Calculated properties

According to PBEsol, HfSb2 (P4/nmm) (+4.5% shear strain between [110] and [001]) has a lowest Γ-point phonon frequency excluding acoustic modes (imaginary reported as negative) of 58.54 1/cm.

At the SevenNet-l3i5 (machine-learned potential) level, RuSi (Pnma) (on the lattice of PtSi) shows a lowest Γ-point phonon frequency excluding acoustic modes (imaginary reported as negative) of 93.07 1/cm.

According to vdW-DF-cx, silver indium telluride (No. 160) has a near-Fermi-level density of states (DOS, window half-width ≈ 0.2 eV) of 0.187 states/eV per atom, a ⟨vF⟩ of 3.486 10⁵ m/s, an arithmetic mean of the Voigt and Reuss shear moduli of 7.92 GPa, an E_VRH of 22.39 GPa, an elastic stiffness c11 of 61.24 GPa and an elastic stiffness c12 of 50.27 GPa.

At the LDA level, ordered NaIn0.5Ga0.5S2 (No. 82) shows a volume per atom of 23 Å³ per atom.

According to DD-r2SCANH, Pt2 S8 Se2 Sn3 (No. 156) (-1.5% uniaxial strain along [11-20], other dimensions held) has a computed direct band gap of 2.182 eV.

According to PBEsol, LaPtAl3 (I4mm) (on the lattice of SrPtAl3) has a near-Fermi-level density of states (DOS, window half-width ≈ 0.2 eV) of 0.530 states/eV per atom, an unscreened plasma energy averaged over polarisation directions of 4.218 eV, a ħω_p,ab of 4.416 eV, a ħω_p,c of 3.793 eV, a direction-averaged ρλ of 14.96 10⁻¹⁶ Ω m² and a bulk resistivity × MFP, basal plane of 14.03 10⁻¹⁶ Ω m².

At the r2SCAN+rVV10 level, Cd3Zn4Te7 (R3m) shows a ΔHf of -0.5 eV atom⁻¹.

Experimentally, BiSbO4 (C2/c) has a static permittivity of 20.1 (powder, dielectric measurement at 1 MHz). According to PBEsol, BiSbO4 (I41/a) has a static dielectric constant of 35.

At the PBEsol level, Au1 O2 Rb1 (No. 12) shows a hole eff. mass (directional harmonic avg.) of 1.421 m_0, an arithmetic mean of the Voigt and Reuss shear moduli of 14.67 GPa, an E_VRH of 39.95 GPa, a median energy of optical transitions of 5.903 eV and a Poisson's ratio (Hill) of 0.361.

At the PET-OMat-S (machine-learned potential) level, Co3 Pd1 Rh1 (No. 65) shows a volume per atom of 13 Å³ per atom.

At the LDA (VWN) level, Rh1 Si2 (No. 225) shows a near-Fermi-level density of states (DOS, window half-width ≈ 0.2 eV) of 0.316 states/eV per atom and a ⟨vF⟩ of 8.655 10⁵ m/s.

According to r2SCAN+D3(BJ), Au2 Ti1 (No. 139) has a near-Fermi-level density of states (DOS, window half-width ≈ 0.2 eV) of 0.454 states/eV per atom, a ⟨vF⟩ of 3.342 10⁵ m/s, a near-EF spin polarization of 44.27 % and a maximum local spin moment of 0.484 Bohr magnetons.

According to optB88-vdW, La1 O6 Ra2 Sb1 (No. 148) has a ΔHf of -2.9 eV atom⁻¹.

At the MACE-MPA-0 (machine-learned potential) level, Ga2O3 (Pbcn) (+1% biaxial strain in the (010) plane, other dimensions held) shows a lowest Γ-point phonon frequency excluding acoustic modes (imaginary reported as negative) of 126.8 1/cm.

According to LAK, Ag1 In1 Mg1 Ti1 (No. 99) has a near-Fermi-level density of states (DOS, window half-width ≈ 0.2 eV) of 0.633 states/eV per atom and a ⟨vF⟩ of 4.041 10⁵ m/s.

When unstrained ZrO2 (P21/c) is measured, the band gap is 5.5 eV. According to LDA, rutile-type zirconium dioxide (+3% biaxial strain in the (001) plane) has a computed band gap of 3.4 eV.

At the LDA level, Ag4 Ca1 Pd1 (No. 216) shows a ΔHf of -0.2 eV atom⁻¹.

At the r2SCAN+D4 level, silicon diselenide (No. 72) (at 6 GPa) shows a volume per atom of 23 Å³ per atom.

According to HSE06, cubic Na3SbSe4 (I-43m) has a ΔHf of -0.8 eV atom⁻¹.

According to PBEsol, Al1 Au1 Ca1 Si2 (No. 119) has a lowest Γ-point phonon frequency excluding acoustic modes (imaginary reported as negative) of -103.0 1/cm.

According to r2SCAN, Al1 W3 Zr2 (No. 166) (remark: doubtful) has an out-of-plane (c-axis) ρλ product of 11.29 10⁻¹⁶ Ω m².

According to r2SCAN, Fe4Al3Ge (P4/mmm) has a near-Fermi-level density of states (DOS, window half-width ≈ 0.2 eV) of 0.847 states/eV per atom, a near-EF spin polarization of -63.78 % and a maximum local spin moment of 1.006 Bohr magnetons.

According to r2SCAN, V2TiSiC4 (P3m1) (+1.5% uniaxial strain along [0001]) has a mean lateral strain ε_lat of -0.425 %.

According to PBEsol, SrAl2Se4 (I422) (remark: without LO-TO splitting) has a highest optical phonon frequency at Γ of 416 1/cm.